Calculated properties

K2Ge2O3 (I213) by r2SCAN meta-GGA => hydrogenic acceptor ionization energy E_A 80.8 meV, acceptor Bohr radius 10.7 Å, ε_static (point-charge screening) 8.4
AlZn3AsSe3 (C2221) by r2SCAN meta-GGA => bulk modulus B_0 66 GPa
(0001)-oriented Nb6As5S4 surface (P-62m) by r2SCAN meta-GGA (remark: on (0001), nearest to As and S) => r2SCAN activation energy for H2 dissociation from the gas phase 0.9 eV, r²SCAN transition state energy for dissociative chemisorption of H2 0.90 eV, E_FS(H2 dissociation, adjacent fragments, r²SCAN) -0.10 eV
Ti2N3H2 (R-3m) by r2SCAN+D4 => theoretical density 3.89 g cm⁻³, E_compound − E_competing phases 99 meV/atom, Fermi-level density of states 0.19 per eV per atom
Sc4Zr9S24 (Cm), (001) surface by r2SCAN+rVV10 => surface energy σ 0.16 J m⁻²
Gd3Al5O12 (Ia-3d), neutral Al vacancy by r2SCAN meta-GGA => vacancy-induced Δμ_tot 1 Bohr magnetons
Mn8Ca3NaO16 (Pm) by r2SCAN+U => shear modulus 75 GPa, modulus of elasticity 191 GPa
(0001)-oriented Zr4HgN3 surface (P63/mmc) by r2SCAN meta-GGA => vacuum work function 3.90 eV
Y5Ag2Bi (I4/mcm) by DFT (PBEsol) => heat of formation -0.44 eV atom⁻¹
(111)-oriented Ir3NiSi2 surface (P-4m2), without spin polarization by r2SCAN meta-GGA => surface energy σ 2.19 J m⁻²
IrThGe (P63/mmc) by r2SCAN meta-GGA => bulk modulus B_0 144 GPa
Ba2N (R-3m) by vdW-DF-cx => calculated bandgap 0.00 eV [measured: band gap 0 eV (metallic, no gap)]
Al4Sb2Te2Se (Cm), Mg on the Al site by r2SCAN+rVV10, against HSE06's band edges => distance of the deepest charge transition level from the closer band edge 0.46 eV, magnesium acceptor ionization energy 0.46 eV
tin(II) oxide (Cmcm) by HSE06+D3 => magnetic moment 0.00 μB/atom
(0001)-oriented NdLiSe2 surface (R-3m), same facet, different termination by r2SCAN+rVV10 (remark: may be polar) => surface energy σ 1.01 J m⁻²
CaBa4Ge2 (C2/c) by DFT (PBEsol) => magnetic moment 0.00 μB/atom